Within r2SCAN+SOC, a (100)-oriented surface of Sc2Pd2Sn [No. 127] (11.2 Å film) is found to have a computed electronic band gap of 0.00 eV.

The (100) surface of CoSi [Pnma] (10.6 Å film) was studied in r2SCAN+rVV10, where its computed electronic band gap equals 0.00 eV.

Within DFT-LDA, Co3AlSi5 [No. 15] is found to have a computed electronic band gap of 0.00 eV.

NbCo3C4 [Pm-3m] was studied in HSE06 hybrid DFT, where its computed electronic band gap equals 0.00 eV.

A (10-11)-oriented surface of CoAs2O6 [No. 162] (9.1 Å film) was studied in HSE06 hybrid DFT (remark: not the ground state), where its computed electronic band gap equals 3.70 eV.

Within DFT-LDA, a (111)-oriented film of platinum (Pt) (about 9 Å thick, with Ni for the outermost Pt) is found to have a computed electronic band gap of 0.00 eV.

LuSc3H4O4Se4 [Cm] was studied in mBJ, where its computed electronic band gap equals 2.25 eV.

BeZnS2 [Pmc21] was studied in r2SCAN meta-GGA, where its computed electronic band gap equals 3.70 eV.

Cd8S5SeTe2 [No. 25] was studied in mTASK, where its computed electronic band gap equals 2.11 eV.

Within r2SCAN+D3(BJ)-ATM, ZnAlPS [No. 160] is found to have a computed electronic band gap of 2.54 eV.

Y4Ga2O [I4/mmm] was studied in HISS+SOC, where its computed electronic band gap equals 0.00 eV.

Within HSE06 hybrid DFT, Rb2NaIrBr6 [No. 164] is found to have a computed electronic band gap of 3.24 eV.

The (11-20) surface of In3Se [R-3m] (7.8 Å film) was studied in vdW-DF3-opt1, where its computed electronic band gap equals 0.00 eV.

NiPt [No. 141] was studied in HSE06 hybrid DFT, where its computed electronic band gap equals 0.00 eV. In experiments on Pt0.5Ni0.5 (alloy, disordered fcc, Fm-3m), the band gap is 0 eV (a metal, no gap).

Within r2SCAN+SOC, a nanosheet of GeBiGaTe4 [No. 12] (1 layer) is found to have a computed electronic band gap of 0.00 eV.

Within HISS, CuGaSn [R-3m] is found to have a computed electronic band gap of 0.00 eV.

A (100)-oriented surface of potassium aurate (KAuO2) [No. 63] (4.3 Å film) was studied in HSE06 hybrid DFT, where its computed electronic band gap equals 3.46 eV.

Within HSE06 hybrid DFT, a (110)-oriented surface of RbKMnF6 [No. 216] (5.9 Å film) is found to have a computed electronic band gap of 5.86 eV.

Within HSE06 hybrid DFT, a (100)-oriented surface of Zn2GaPN4 [No. 82] (6.7 Å film) (remark: doubtful: the cell's symmetry or starting geometry may have kept it from a lower structure) is found to have a computed electronic band gap of 1.21 eV.

Within HSE06 hybrid DFT, Sr2ZnNAs [No. 11] is found to have a computed electronic band gap of 1.54 eV.

A (110)-oriented surface of lanthanum dititanate (La2Ti2O7) [No. 12] (17.3 Å film) was studied in HISS, where its computed electronic band gap equals 6.13 eV. Experiment gives bulk La2Ti2O7 (P21) an optical gap of 4.0 eV.

Within r2SCAN meta-GGA, RbSb [P212121] is found to have a computed electronic band gap of 0.83 eV. In experiments on it, the band gap is 0.88 eV.

Within HSE06 hybrid DFT, a (110)-oriented surface of lithium gallate (LiGaO2) [No. 122] (9.5 Å film) is found to have a computed electronic band gap of 4.38 eV. In experiments on bulk LiGaO2 (Pna21), the band gap is 5.6 eV (powder, optical band gap).

Within HSE06 hybrid DFT, a (10-10)-oriented surface of Ni2Cu3Al3 [No. 189] (16.8 Å film) is found to have a computed electronic band gap of 0.00 eV.

The (010) surface of Sr2PbSnO6 [P21/c] (5.9 Å film) was studied in HSE06 hybrid DFT, where its computed electronic band gap equals 2.76 eV.

A (100)-oriented film of LuZnSn2 (about 8 Å thick) was studied in HSE06 hybrid DFT, where its computed electronic band gap equals 0.00 eV.

A (111)-oriented surface of Rb2WBr6 [No. 225] (11.9 Å film) was studied in optB88-vdW, where its computed electronic band gap equals 0.00 eV.

MgHgSe2 [No. 8] was studied in HSE03, where its computed electronic band gap equals 1.30 eV.

A (100)-oriented surface of Sc4Ru3Co [No. 139] (8.9 Å film) was studied in HSE06 hybrid DFT, where its computed electronic band gap equals 0.00 eV.

A (010)-oriented surface of Cs2SrZn2S4 [No. 12] (4.1 Å film) was studied in HISS, where its computed electronic band gap equals 3.02 eV.

A (100)-oriented surface of HfAu4Ga [No. 65] (7.3 Å film) was studied in r2SCAN meta-GGA, where its computed electronic band gap equals 0.00 eV.

Within HSE12, a (101)-oriented surface of tetragonal rutile tin dioxide (5.3 Å film) is found to have a computed electronic band gap of 2.87 eV. In experiments on bulk SnO2 (P42/mnm), the band gap is 3.6 eV (300 K, optical).